First-principles data

| formula | symmetry | system | theory | remark | result | experiment |
|---|---|---|---|---|---|---|
| SnLaO$_2$Br | I4mm, #107 | - | HSE06 | - | calculated band gap 3.29 eV | - |
| Nb3V3Fe2 | C2/m | - | PET-OMat-S (machine-learned potential) | - | minimum optical phonon frequency ω$_{min}$ at the Γ point (imaginary modes negative) 89.98 cm^-1 | - |
| PtCuNb$_{16}$ | Cmmm, #65 | biaxial ε$_∥$ = +2.4%, (010) plane | PET-OMat-S (machine-learned potential) | - | strain energy 9.226 meV/atom; mean in-plane stress (negative in compression) 3.507 GPa | - |
| HfGa$_2$MgO$_6$ | R3, #146 | -1.5% uniaxial strain parallel to [0001] | HSE06 | - | length of lattice vector a 5.145 Å; c 13.58 Å; crystal density 7.012 g/cm^3; mean distance to the closest neighbouring atom 1.946 Å; shortest Mg–neighbor distance in the first coordination shell 2.055 Å; longest Mg–neighbour distance in the first coordination sphere 2.137 Å | - |
| Zr2NbSe2Te4 | P3m1 | - | rev-vdW-DF2 | - | volume per atom 26.9 Å3/atom | - |
| C$_7$H$_5$F$_2$NO | P2$_1$, #4 | - | r²SCAN+D3(BJ) | - | minimum optical phonon frequency ω$_{min}$ at the Γ point (imaginary modes negative) 50.09 cm^-1 | - |
| C$_5$H$_6$O$_2$ | P2$_1$/c, #14 | under 1.5 GPa pressure | r²SCAN+D3(BJ) | - | longest C–neighbour distance in the first coordination sphere 1.457 Å | - |
| CClP | I4mm, #107 | under 1.5 GPa pressure | PBEsol+D3(BJ) | - | elastic constant C$_{44}$ -5.25 GPa | - |
| Hf$_3$Si$_2$O$_{10}$ | R$\bar{3}$m, #166 | - | r2SCAN | - | E$_{form}$ -2.94 eV/atom | - |
| W2Nb2CN | P3m1 | - | MACE-MPA-0 (machine-learned potential) | - | minimum optical phonon frequency ω$_{min}$ at the Γ point (imaginary modes negative) 51.87 cm^-1 | - |
| Mn$_3$Sn$_3$Se$_2$Te$_4$ | P3m1, #156 | - | PBEsol | - | E$_{form}$ 0.03 eV/atom | - |
| Cd$_3$SSe$_2$ | P3m1, #156 | uniaxial [0001] strain of +3.6%, laterally clamped | PBEsol | - | strain energy 8.809 meV/atom; σ (uniaxial, tension positive) 3.056 GPa | - |
| NiTi$_4$ | I4/m, #87 | - | r2SCAN | doubtful: the average over energy may be far from the value at the Fermi level itself, and can even change the other way | density of states N(E) averaged over approximately E$_F$ ± 0.2 eV 1.234 states/eV per atom | - |
| SnIn$_3$Co$_2$Cu$_2$ | Pmm2, #25 | in the unit cell of Cu$_2$Au$_2$In$_3$Sn | PBEsol | - | calculated band gap 0.00 eV | - |
| ordered Ga$_{0.75}$Al$_{0.25}$N | P3m1, #156 | - | GFN1-xTB (tight binding) | - | volume per atom 12.8 Å3/atom | - |
| Mg$_2$GeSe$_4$ | Fd$\bar{3}$m, #227 | biaxial ε$_∥$ = +1.5%, (001) plane | r2SCAN | - | volume per atom 23.3 Å3/atom | - |
| SnS2 | R-3m | at 3 GPa | r2SCAN | - | hole conductivity effective mass (directional harmonic mean) 0.636 m_e | - |
| CoPdNi4 | C2/m | +3% uniaxial strain along [100], other dimensions held | r2SCAN | - | calculated band gap 0.00 eV | - |
| C$_{10}$H$_9$BrClNO$_2$ | P2$_1$, #4 | under 2 GPa pressure | PET-OMAD-S+D3(BJ) (machine-learned potential) | - | volume per atom 9.2 Å3/atom | C10H9BrClNO2 (P21) at ambient pressure: volume = 10.69 Å³/atom (110 K, diffraction) |
| Ni$_3$YB$_2$ | P6/mmm, #191 | - | r2SCAN | - | elastic constant C$_{33}$ 298.2 GPa; elastic constant C$_{44}$ 122.7 GPa; Poisson's ratio from the Hill-averaged bulk and shear moduli 0.293; aggregate compressional wave velocity V$_P$ 6.758 km s⁻¹; polycrystalline transverse sound velocity 3.659 km s⁻¹; Debye temperature from elastic wave velocities 546.0 K | - |
| InAu | Pnma, #62 | +1.2% uniaxial strain parallel to [100] | r2SCAN | - | density of states N(E) averaged over approximately E$_F$ ± 0.2 eV 0.282 states/eV per atom; strain energy 0.628 meV/atom; σ (uniaxial, tension positive) 0.690 GPa | - |
| Ba2PbBi2 | Ibam | - | HSE06 | - | calculated E$_g$ (direct) 0.333 eV | - |
| TaAgO$_3$ | C2/m, #12 | - | PET-OMAD-S+D3(BJ) (machine-learned potential) | - | volume per atom 12.6 Å3/atom | TaAgO3 (R3c): volume = 12.10 Å³/atom (diffraction) |
| Sn$_3$S$_2$Te$_4$ | P3m1, #156 | in the unit cell of Zr$_3$S$_2$Te$_4$ | r²SCAN+D3(BJ) | - | density of states N(E) averaged over approximately E$_F$ ± 0.2 eV 0.284 states/eV per atom | - |
| HfS$_2$I$_2$ | P$\bar{1}$, #2 | - | rev-vdW-DF2 | - | electron effective mass m* 1.53 m_e | - |
| Ti3W5 | Im-3m | - | MACE-MPA-0 (machine-learned potential) | - | E$_{form}$ 0.00 eV/atom | - |
| Ruddlesden–Popper Cd$_2$K$_3$F$_7$ | - | - | LDA | - | volume per atom 16.5 Å3/atom | - |
| W$_2$SrO$_6$ | P$\bar{3}$1m, #162 | - | r2SCAN | - | R(589 nm) 5.855 %; refractive index at 589 nm 1.638; imaginary part of the refractive index at 589 nm 0.008; refractive index at 193 nm 1.637; imaginary part of the refractive index at 193 nm 0.972 | - |
| delafossite CuYO$_2$ | R$\bar{3}$m, #166 | - | HSE06 | - | volume per atom 15.3 Å3/atom | - |
| IrAlCo$_4$Ti$_2$ | P4/mmm, #123 | - | r2SCAN | - | crystal density 9.433 g/cm^3; mean distance to the closest neighbouring atom 2.506 Å; length of lattice vector a 3.788 Å; c 6.756 Å; average of the 12 shortest interatomic distances from the Al site 2.541 Å | - |
| YGe$_3$ | Cmcm, #63 | under 4 GPa pressure | vdW-DF-cx | - | calculated band gap 0.00 eV | - |
| NbHf$_2$Se$_2$Te$_4$ | P3m1, #156 | - | r²SCAN+D3(BJ) | - | density of states N(E) averaged over approximately E$_F$ ± 0.2 eV 0.371 states/eV per atom | - |